r²SCAN+rVV10 gives Hg2SnGeAs4 [I-4] an elongation of the crystal's equilibrium form of 1.01, a flatness of the Wulff polyhedron of 1, a percentage of total facet area from the dominant form in the equilibrium morphology of 25 %, a weighted surface energy of the Wulff shape of 0.607 J/m^2, a formation energy of a 5 nm nanoparticle of 0.113 eV atom⁻¹ and a sphericity of the equilibrium crystal shape of 0.97.
HSE06 gives Al2Te5 [I4/m] a theoretical bandgap of 1.79 eV.
r²SCAN gives the (11-1) face of Zn16GeSi16Sb31 [C2] a surface energy γ of 0.64 J/m^2.
HSE06, as a correction to r²SCAN+rVV10 predicts that the (100) surface of BaNb2O6 [Pmma] (remark: from the mean of two faces 1.3 eV apart; about 0.9 eV more on a face of like energy; the crystal distorts in a learned potential) has an IP (HSE06) of 6.69 eV and a depth of the HSE06 conduction band edge below the vacuum level at the most stable surface of 3.40 eV.
B3LYP gives Y8V7SiO32 [I-4] a formation energy per atom of -3.25 eV atom⁻¹.
HSE06 gives MgZnSnO4 [Imma] a net spin moment of 0.00 μB/atom.
r²SCAN gives strontium indium oxide (SrIn2O4) [Fd-3m] a bulk modulus B of 129 GPa.
r²SCAN+rVV10 gives FeB-type HfB [Pnma] an elongation of the crystal's equilibrium form of 1.06, a flatness of the Wulff polyhedron of 1.06, a percentage of total facet area from the dominant form in the equilibrium morphology of 19 %, a weighted surface energy of the Wulff shape of 3.01 J/m^2, a formation energy of a 5 nm nanoparticle of -0.507 eV atom⁻¹ and a sphericity of the equilibrium crystal shape of 0.95.
r²SCAN+rVV10 predicts that NdBiO2Cl2 [P4/nmm] (remark: 4f moments left out) has a net spin moment of 0.00 μB/atom.
the study of adsorption in HSE06+D4 (starting from r²SCAN's structures) gives the (023) surface of Nb2O5 [Cmcm] a CO adsorption energy (HSE06+D4) of -0.54 eV.
r²SCAN+rVV10 gives Li8NbO6 [P-1] a density ρ of 3.16 g/cm3, a ΔE vs. competing phases of 59 meV per atom and a cohesive energy (E_coh) of 4.67 eV atom⁻¹.
Measurements on YMgAg (P-62m) find a volume of 23.37 Å³/atom (diffraction). r²SCAN predicts that YMgAg [P-62m] has an average volume per atom of 23.4 Å³/atom.
r²SCAN predicts that the (110) face of AgAlTeS [Cc] has a surface energy γ of 0.35 J/m^2.
r²SCAN predicts that LaNi3PdGa [P2/m] has a net spin moment of 0.00 μB/atom.
HSE06 predicts that Hf15ReO32 [P1] has a theoretical bandgap of 1.98 eV.
HSE06 gives Sc6MoO12 [R-3] a theoretical bandgap of 3.80 eV.
Experimentally, TmAgTe2 (P-421m) has a density of 7.78 g/cm³ (tetragonal, AgGdTe2 type, X-ray). r²SCAN gives tetragonal TmAgTe2 a density ρ of 7.63 g/cm3 and a ΔE vs. competing phases of 5 meV per atom.
r²SCANh predicts that BaNiTeO6 [P312] has a theoretical direct gap E_g^dir of 2.75 eV, a density ρ of 5.46 g/cm3 and a ΔE vs. competing phases of 16 meV per atom.
HSE06 gives Sr3CaTi4O12 [P4/mmm] a net spin moment of 0.00 μB/atom.
PBEsol gives the (111) face of Ta11RuSi24 [C2] a surface energy γ of 2.13 J/m^2.
r²SCAN+U+rVV10 predicts that the (103) face of V6O11 [P-1] has an E_vac − E_VBM of 5.53 eV.
r²SCAN predicts that YZrMn4Ge4 [P4/mmm] has a maximum magnetic moment on an individual atom of 3.42 μ_B, a volume magnetization μ_0M of 0.00 T, an absolute DOS spin polarization at E_F of 0.00 % and a lowest energy among non-FM spin configurations, referenced to FM of -33 meV per magnetic atom.
r²SCAN gives the (110) face of NbNi4 [I4/m] (NSP calculation) a surface energy γ of 2.68 J/m^2.
r²SCAN gives Ba2LaTaO6 [C2/m] a total (electronic + ionic) dielectric constant ε_0 for screening of a point charge of 38.1.